cubic Zn3MgO4 (P-43m, no. 215)
functional: DD-r²SCANH
calculated energy band gap: 3.85 eV
measured: Mg0.25Zn0.75O (alloy, wurtzite, P63mc): band gap = 3.8 eV (film, 300 K, optical absorption)

tetragonal RhTi2 (I4/mmm, no. 139), (100)-plane biaxial strain: -0.5%
functional: SCAN+rVV10
volume per atom: 14.9 A^3/atom